First-principles data

Crystal  Space group  Case  Theory  Remark  Result  measured
TiNbC  Cm  -  r2SCAN+SOC  -  density of states within about 0.4 eV of the Fermi level 0.645 states/eV per atom  -
InGa$_3$P$_3$As  Amm2  ε_[001] = +0.5%, uniaxial  MS-B86bl  doubtful: the cell may not be fully relaxed  volume 23 Å³ per atom  -
ZnAs  P$\bar{1}$  -  PBEsol  -  volume 20 Å³ per atom  ZnAs (Pbca): volume = 19.46 Å³/atom (100 K, diffraction)
CdPtSn  F$\bar{4}$3m  -  r2SCAN+SOC  -  density of states within about 0.2 eV of the Fermi level 0.393 states/eV per atom; mean Fermi velocity 10.59 10⁵ m/s  -
Ti$_2$Cu$_2$Si$_2$AsP  P4mm  -  r2SCAN  -  resistivity from phonons at 300 K (in the basal plane) 19.23 μΩ cm; resistivity from phonons at 300 K (along c) 50.57 μΩ cm; electron-phonon coupling constant λ 0.224; electrons' mean free path at 300 K 11.10 nm  -
ZnBiI  Cmcm  ε_[001] = +1.6%, uniaxial  MACE-MPA-0+D3(BJ) (machine-learned potential)  -  volume 34 Å³ per atom  -
wurtz-kesterite Ag$_2$ZnSiS$_4$  -  ε_[001] = -2%, uniaxial  PBEsol  -  calculated band gap 1.7 eV  unstrained Ag2ZnSiS4 (monoclinic, Pc): band gap = 3.28 eV (direct)
Mo$_2$RuAl  Immm  -  MS2  -  volume 15 Å³ per atom  -
MnV$_2$O$_4$  Fd$\bar{3}$m  with the lattice vectors of ZnV$_2$O$_4$  r2SCAN+rVV10  -  magnetic moment 1.3 μB per atom  unstrained MnV2O4 (spinel, Fd-3m): saturation moment per atom = 0.3 μB
CaCu$_2$SiO$_4$  I$\bar{4}$2m  -  HSE06  doubtful: it relaxed to a cell whose proportions differ from the given one's by over 8%  elastic Debye temperature 381.5 K  -
H$_4$PbNCl$_3$  R3  +2.25% shear deformation between [1$\bar{1}$00] and [0001]  r2SCAN  -  mean distance to the nearest neighbour 1.638 Å; shortest distance from Cl to its first shell of neighbours 2.253 Å; longest distance from Cl to its first shell of neighbours 2.265 Å  -
Sr$_4$MnPdO$_6$  C2/m  -  r2SCAN  -  formation energy -2.5 eV per atom  -
Na$_2$O  P4$_2$/mnm  -  PET-MAD-S 1.6 (machine-learned potential)  -  volume 16 Å³ per atom  Na2O (Fm-3m): volume = 14.25 Å³/atom (diffraction)
L12 HfIr$_3$  -  +2.25% shear deformation between [001] and [110]  PET-OMat-S (machine-learned potential)  without LO-TO splitting  highest zone-center phonon 174 cm⁻¹  -
Ga$_5$P$_3$As$_2$  Imm2  -  LDA  -  formation energy -0.4 eV per atom  -
half-Heusler LiAlGe  -  -  r2SCAN  -  calculated band gap 0.3 eV  -